DFT results

When dimanganese antimonide (P4/nmm) is calculated with DFT (PBE) (remark: not the ground state; doubtful: it includes the strain energy of another functional's geometry), the E_form is 0.11 eV/atom. Experiment gives it a formation enthalpy of -27 kJ/mol (give or take 0.015, at 298 K, by direct synthesis calorimetry).
When a chlorine-for-carbon substitution in tungsten carbide (Immm) ((110)-oriented, in-plane biaxial strain of -1.5%, 1 of 16 sites doped) is calculated with DFT (PBEsol), the a-axis length is 3.026 Å, the lattice parameter b is 3.226 Å, the lattice constant c is 4.280 Å, the mean dopant–neighbour distance over the 6 closest atoms is 2.468 Å and the per-atom volume change ΔV/V_0 is 3.578 %.
We ran PET-OMat-S (machine-learned potential) on MnP-type rhodium germanide (100) (8.5 Å thin film) and found that its surface energy is 1.81 J/m2.
We ran DFT (PBE) on WHfO5 (Pmma) and found that its a-axis length is 7.443 Å, its lattice parameter b is 3.850 Å and its lattice constant c is 6.287 Å.
We ran DFT (r2SCAN) on L12 Ni3Pt (111) (8.4 Å thin film) and found that its workfunction is 4.83 eV.
We ran DFT (PBE) on hexagonal niobium disilicide (0001) (13.2 Å thin film) and found that its surface energy is 2.27 J/m2.
We ran PBE+D3(BJ) on a neutral vacant titanium site in SnTiSe4 (P-3m1) (supercell of 24 atoms) and found that its average displacement of first-nearest-neighbor atoms away from the defect site is -0.097 Å and its largest displacement of a host atom is 0.656 Å.
When spinel MgGa2O4 (Fd-3m) is calculated with DFT-LDA, the computed VBM–CBM gap is 3.38 eV.